DFT results

1. tetragonal La<sub>2</sub>Hf<sub>2</sub>O<sub>5</sub>Se<sub>2</sub> (I4/mmm): MACE-MPA-0+D3(BJ) (machine-learned potential) average volume per atom 18.5 Å3/atom
2. triclinic C<sub>28</sub>H<sub>12</sub>F<sub>4</sub>N<sub>4</sub>O<sub>2</sub>S<sub>2</sub> (P-1): PET-MAD-S 1.6+D3(BJ) (machine-learned potential) average volume per atom 11.3 Å3/atom [experiment: volume = 11.58 Å³/atom (298 K, diffraction)]